First-principles data

Within PBEsol, Hf2ZnN [P63/mmc] (at 1.5 GPa) is found to have a cell volume per atom of 15.1 Å3/atom.

NaBi₂ [Fd-3m, No. 227] was studied in r2SCAN, where its cell volume per atom equals 34.3 Å3/atom.

Zn₇S₂Se₃Te₂ [R3m, No. 160] was studied in HSE12s, where its electron effective mass m* equals 0.16 m0.

Within PET-OMat-S (machine-learned potential), BaSrCa2Pt [P4/mmm] is found to have a single-crystal elastic constant C44 of 7.88 GPa, a Poisson's ratio (Voigt–Reuss–Hill average) of 0.270, a polycrystalline P-wave velocity of 3.065 km/s, a polycrystalline transverse sound velocity of 1.720 km/s and a Debye temperature from elastic constants of 165.7 K.

Within PBEsol, TaVIr₂ [I-4m2, No. 119] is found to have a formation energy of -0.47 eV/atom.

bixbyite Ga₂O₃ (under 6 GPa) was studied in r2SCAN+D3(BJ) (remark: without LO-TO splitting), where its highest optical phonon frequency at Γ equals 757 cm^-1. In the lab, Ga2O3 (β, C2/m) at ambient pressure shows a highest zone-centre phonon of 772 cm⁻¹ (298 K, Ag(10), highest Raman-active mode).

Ga2Al3N3P2 [R3m] (at 5 GPa) was studied in rVV10, where its average DOS within approximately ±0.2 eV of the Fermi level equals 0.086 states/eV per atom.

Within AM05, AlB2-type MgB2 [P6/mmm] is found to have an average DOS within approximately ±0.4 eV of the Fermi level of 0.227 states/eV per atom, a free-carrier plasma energy averaged over all directions of 7.158 eV, an intraband plasma energy for polarisation parallel to the basal plane of 7.299 eV, a ħω_p,c of 6.868 eV, a mean ρ0 × λ over crystal directions of 8.896 10⁻¹⁶ Ω m² and a resistivity–mean free path product in the basal plane of 8.265 10⁻¹⁶ Ω m². Measurements on MgB2 (P6/mmm) find a plasma energy of 6.3 eV (roughly, along c, from the spectral weight below 1.7 eV, at room temperature, by ellipsometry and reflectivity, on a single crystal) and a plasma energy of 6.3 eV (in the basal plane, 295 K, ellipsometry and reflectivity).

Within DD-RSH-CAM, Sr₂Sb₂O₂S₃ [C2/m, No. 12] (+1.2% isotropic strain within the (001) plane) is found to have a calculated VBM–CBM gap of 1.71 eV. Experimentally, unstrained Sr2Sb2O2S3 (P21/c) has a band gap of 2.44 eV (powder, diffuse reflectance).

Within r2SCAN, Ge₇C [Amm2, No. 38] (+1.6% isotropic strain within the (001) plane) is found to have an a of 3.895 Å, a unit-cell edge length b of 7.789 Å, a lattice constant c of 10.74 Å, a ρ_calc of 5.305 g/cm³, a mean nearest-neighbour (NN) spacing of 2.252 Å and a minimum distance from C to its nearest neighbors of 2.092 Å.

Hf₂Pb [Cmcm, No. 63] was studied in optB86b-vdW, where its average DOS within approximately ±0.2 eV of the Fermi level equals 0.836 states/eV per atom.

Within r2SCAN+rVV10, MgYFe₄ [F-43m, No. 216] is found to have a cell volume per atom of 15.5 Å3/atom.

Within PBEsol, CdBe₃Te₄ [Pmm2, No. 25] (remark: doubtful) is found to have a hole eff. mass (directional harmonic avg.) of 0.328 m0.

MgZn₂S₃ [I-4m2, No. 119] (under 3 GPa) was studied in B1WC, where its calculated Eg^dir equals 3.658 eV.

SrCuNiP₂ [I-4m2, No. 119] was studied in PET-OMat-S (machine-learned potential), where its cell volume per atom equals 16.0 Å3/atom.

Within DD-RSH-CAM, CoSb3 [Im-3] (remark: doubtful: the k-points may have missed a band edge, or a crossing of bands) is found to have a calculated VBM–CBM gap of 0.83 eV. As measured, it has a band gap of 0.04 eV (skutterudite, single crystal, Shubnikov-de Haas).